Computed values

ZnPb3O4 in I4mm; MACE-MPA-0+D3(BJ) (machine-learned potential); formation energy -1.23 eV/atom
Sr2FeNbO6 in P4/mmm; MACE-MPA-0 (machine-learned potential); average volume per atom 13.2 Å3/atom
Ag₂CO₃ in P2₁/m, No. 11; HSEsol; calculated bandgap energy 1.82 eV; vs measured: band gap = 2.5 eV (monoclinic)
ScCoTeSe in P3m1; PET-OMat-S (machine-learned potential); average volume per atom 21.0 Å3/atom
InAlN2 in P4/mmm; PW91; lowest zone-centre optic mode frequency (negative when imaginary) -159.8 cm^-1
SiSn in P-3m1; PBEsol; compression modulus 56 GPa
ZrO₂ in Pca2₁, No. 29, under uniaxial strain of -1.2% in the [001] direction; rigid-ion Morse (force field); average volume per atom 11.3 Å3/atom; vs measured: unstrained ZrO2 (Pca21): volume = 11.28 Å³/atom (diffraction)
NaCl-type HoAs, -1.5% isotropic strain within the (110) plane; PBEsol (remark: not the ground state); crystal density 8.661 g/cm3; average nearest-neighbour interatomic distance 2.820 Å; shortest bond length from Ho to its first coordination sphere 2.820 Å; d_max from Ho to its first coordination shell 2.856 Å; strain along the (110) plane normal 1.014 %
Ni₄PtCoFe₂ in Pmm2, No. 25, under uniaxial strain of +4.5% in the [010] direction; PBEsol; net magnetization 1.28 μ_B/atom
GeTiO₃, ultrathin sheet; LDA; electron affinity 4.13 eV
NbTiN₂ in Pmm2, No. 25; PET-MAD-S 1.6 (machine-learned potential); average volume per atom 10.3 Å3/atom
FeNaO₂ in C2/m, No. 12, +2% isotropic strain within the (001) plane; PBEsol (remark: doubtful); unit-cell edge length b 3.009 Å; average nearest-neighbour interatomic distance 2.105 Å; shortest bond length from O to its first coordination sphere 2.016 Å; d_max from O to its first coordination shell 2.122 Å
HfGe2TiO8 in Pmm2, +3% uniaxial strain along [010]; PBE+D3(BJ); lattice parameter a 3.041 Å; unit-cell edge length b 3.791 Å; unit-cell parameter c 11.83 Å; crystal density 6.082 g/cm3; average nearest-neighbour interatomic distance 1.899 Å; shortest bond length from O to its first coordination sphere 1.806 Å
Ta3VS10 in P4mm, at 3 GPa; PBE (remark: doubtful); highest spin magnetic moment among all atomic sites 0.380 μ_B
AlCuIr in C2/m, No. 12, under an applied pressure of 4 GPa; r2SCAN; average volume per atom 13.0 Å3/atom
Ag2PdBr4 in P4/mmm; PBE; lowest zone-centre optic mode frequency (negative when imaginary) -78.87 cm^-1
Tl2MnO3 in Pnma; r2SCAN; highest spin magnetic moment among all atomic sites 3.010 μ_B
Zn₂SeTe in P3m1, No. 156, under an applied pressure of 6 GPa; MACE-MPA-0 (machine-learned potential); lowest zone-centre optic mode frequency (negative when imaginary) 40.57 cm^-1
V2W2CN3 in Pmm2, +1% biaxial strain in the (001) plane; PW91; average volume per atom 9.9 Å3/atom
FeB-type TiSi in Pnma, +3.6% shear strain between [010] and [100]; PBE; average nearest-neighbour interatomic distance 2.466 Å; shortest bond length from Ti to its first coordination sphere 2.538 Å; d_max from Ti to its first coordination shell 2.768 Å
3C-SiC in F-43m; WC; electron band mass 0.29 m_e; vs measured: electron mass = 0.31 m_e (zincblende)
ZrW2MoN4 in P3m1, +3% uniaxial strain along [11-20], other dimensions held; PBEsol; calculated bandgap energy 0.00 eV
NbTiS₃Te in P3m1, No. 156; LDA (remark: doubtful: it includes the strain energy of another functional's geometry); formation energy -1.12 eV/atom
rutile TiO₂ in P4₂/mnm, No. 136, under uniaxial strain of -0.8% in the [001] direction; r2SCAN (remark: doubtful); electron band mass 0.87 m_e; vs measured: unstrained TiO2 (anatase, I41/amd): electron mass = 1 m_e (smallest effective mass, slightly oxygen-deficient)
AuCo in R3̄m, No. 166, same cell size and shape as AgAu; AM05; net magnetization 0.95 μ_B/atom
MoRu in P6̄m2, No. 187, same cell size and shape as RuIr; PBEsol; density of states within about 0.2 eV of the Fermi energy 0.878 states/eV per atom; ⟨vF⟩ 5.270 10⁵ m/s; Drude plasma energy ħω_p averaged over directions 7.678 eV; unscreened plasma energy in the basal plane 8.000 eV; Drude plasma energy ħω_p along the c axis 6.989 eV; ρ0λ averaged over transport directions 5.469 10⁻¹⁶ Ω m²
CuAl in Pmmn, No. 59, +3.6% biaxial strain parallel to (010), zero out-of-plane strain; r2SCAN (remark: without LO-TO splitting); top zone-centre optical mode 311 cm^-1
Al₂NP in R3m, No. 160, sheared by +1.12% between the [0001] and [11̄00] axes; MACE-MPA-0+D3(BJ) (machine-learned potential); total energy per atom referenced to zero strain 0.298 meV atom⁻¹; shear stress component 0.581 GPa
PtCoPd6 in R-3m; PET-OMat-S (machine-learned potential) (remark: without LO-TO splitting); top zone-centre optical mode 195 cm^-1
TaNbN2 in Pmma, -1% uniaxial strain along [010]; PW91; calculated bandgap energy 0.00 eV
Ta₂FeBiO₈ in Cm, No. 8; PBEsol; shortest bond length from O to its first coordination sphere 1.909 Å; d_max from O to its first coordination shell 2.444 Å
InGaSe2, sheet, +3% biaxial strain in its plane; BLYP; VBM depth below vacuum 5.53 eV